Calculated properties

BaSrAg2Sb2 in P-3m1 by r2SCAN -> average volume per atom 30.2 Å³/atom
Hf2Mn3Ga in R-3m by PET-OMat-S (machine-learned potential) -> elastic stiffness constant C44 68.80 GPa, VRH Poisson's ratio 0.307, polycrystalline longitudinal sound velocity 4.662 km/s, aggregate shear-wave velocity VS 2.460 km/s, Debye temperature derived from elastic moduli 335.3 K
Sc5As4Se in Immm by SCAN (remark: doubtful: it includes the strain energy of another functional's geometry) -> formation enthalpy -1.64 eV per atom
C18H8N4O2 in C2/m, at 6 GPa by HSE06+D3 -> theoretical min. direct gap 2.451 eV
PNi2GaO6 in R3 by PBEsol (remark: doubtful) -> electron band mass 3.01 m0
Mg2BeCd3Se6 in P3m1 by r2SCAN -> average volume per atom 26.1 Å³/atom
La2Lu2In2O in I4/mmm by PBEsol -> elastic stiffness constant C33 112.0 GPa, elastic stiffness constant C44 21.99 GPa, VRH Poisson's ratio 0.270, polycrystalline longitudinal sound velocity 3.729 km/s, aggregate shear-wave velocity VS 2.093 km/s, Debye temperature derived from elastic moduli 235.9 K
CdPb4S3Se2 in I4/mmm by PET-OMAD-S (machine-learned potential) -> bulk modulus 47 GPa
PbTaNbV2O11 in R3m by HSE06 -> theoretical energy gap 3.85 eV
La3RuSn in Pm-3m, at 4 GPa by SCAN -> average volume per atom 29.8 Å³/atom
MnRhCoSi in F-43m, (001) plane strained biaxially by -3%, remaining dimensions unchanged by LDA -> magnetization M 1.21 Bohr magnetons per atom
YFe2Ge2 in I4/mmm by PBEsol (remark: doubtful) -> c 9.918 Å; vs measured: a = 3.968, c = 10.463 Å (ThCr2Si2-type tetragonal, X-ray powder diffraction refinement)
Cu3Pt2Ni in P3m1 by PBEsol -> DOS within ~0.2 eV of EF 0.894 states/eV per atom, spin polarization near EF -37.98 %, maximum local spin moment 0.367 Bohr magnetons
Nb2W2CN2 in Imm2 by HSE06 -> formation enthalpy -0.47 eV per atom
IrPtRh4Ni2Al8 in Imm2 by PBEsol -> average volume per atom 13.1 Å³/atom
Pd4Mn5 in Immm by r2SCAN (remark: not the ground state; doubtful: it relaxed to a cell whose proportions differ from the given one's by over 8%) -> DOS within ~0.2 eV of EF 0.473 states/eV per atom, spin polarization near EF -46.02 %, Hill shear modulus 33.75 GPa, Hill Young's modulus EH 92.39 GPa, maximum local spin moment 4.157 Bohr magnetons, VRH Poisson's ratio 0.368